At the Meep, on r²SCAN level, SmTh3N4 (Pm-3m) shows a WGP ER (λ = 365 nm) of 6.5 dB and a TM transmittance of the wire-grid polarizer at 365 nm of 80 %.
At the Meep, on r²SCAN with the gap of HSE06 level, Li4TiO4 (lithium orthotitanate) (Cmcm) shows a zone efficiency of a planar lens at 633 nm of 16.2 %.
According to r²SCAN, Ba2Zn2Sb2O (P63/mmc) has a κ_L along the highest-κ direction at room temperature (r2SCAN, BTE) of 3.20 W m-1 K-1.
According to Boltzmann equation in r²SCAN+U, with Ca's mass set to 89, Ca2TaMoO6 (P21/c) (temperature: 300, grain: 50, mass of: Ca, mass: 89.0) has a mean phonon Γ/ω at room temperature (r2SCAN+U BTE, atomic mass of one species altered) of 2.16 %, an interband tunnelling share of the lattice thermal conductivity at room temperature (Boltzmann equation, r²SCAN+U, modified mass for one element) of 7.25 %, a ratio of four-phonon to total scattering for heat-transporting modes at room temperature in an r2SCAN+U BTE calculation with the mass of one atomic species altered of 7.4 % and a phonon MFP at 50% κ_L accumulation at room temperature from the r2SCAN+U BTE with the atomic mass of one element modified of 68.5 nm.
At the Meep, on r²SCAN level, BaGa2H2 (P-3m1) shows a WGP ER (λ = 193 nm) of 11.5 dB and a TM transmittance of the wire-grid polarizer at 193 nm of 25 %.
At the r²SCAN level, Cd4O3S (I-42m) shows a calculated minimum direct energy gap of 0.28 eV.
At the Boltzmann equation in the hybrid HSE06+D3 level, Y4C2F (R-3m) (temperature: 300) (remark: without scattering by electrons; metallic, and in good metals electrons carry most of the heat; the lattice part leaves out scattering by electrons, so may be too high) shows an average lattice thermal conductivity at room temperature (HSE06) of 4.27 W m-1 K-1, a κ_L along the lowest-κ direction at room temperature (HSE06, BTE) of 1.45 W m-1 K-1 and a κ_ph anisotropy ratio (max/min, 300 K, HSE06-BTE) of 3.91.
At the r²SCAN level, In5S7 (C2/m) shows an elastic shear modulus of 23 GPa and a modulus of elasticity of 58 GPa.
According to phonons at Γ and the response to a field (r²SCAN+rVV10), Bi2AsS2 (C2/m) has an AMSET input static dielectric constant ε_0 of 41.3 and an effective polar-mode energy E_po of 22 meV.
At the r²SCAN, Reuss's bound at 300 K level, GdNbO4 (C2/c) shows a r2SCAN-calculated K_Reuss at room temperature of 128.5 GPa. Experimentally, it has a bulk modulus of 164 GPa (powder, high-pressure X-ray diffraction).
According to HSE06, KBaBP2O8 (Cc) has a calculated bandgap energy of 7.20 eV.
According to r²SCAN, AgGaTe2 (silver gallium telluride) (I-42d) has a calculated minimum direct energy gap of 0.74 eV. Experiment gives AgGaTe2 (I-42d) a band gap of 1.32 eV.
At the r²SCANh level, Sc2GeTe4 (R-3m) shows an ε_∞ of 12.32, a lowest Γ-point optical vibrational wavenumber of 40 cm⁻¹ and a frequency of the highest optical mode at the Γ point (LO–TO splitting included) of 252 cm⁻¹.
According to r²SCAN+rVV10, CdInSbTe (I212121) has a heat of formation of -0.31 eV atom⁻¹.
At the r²SCANh level, Na7BiO6 (R3) shows a calculated minimum direct energy gap of 2.79 eV, a D_calc of 4.10 g/cc and a formation energy with respect to competing phases of 44 meV/atom.
At the r²SCAN+U level, murdochite-type Ni6MnO8 shows a bulk modulus K of 185 GPa.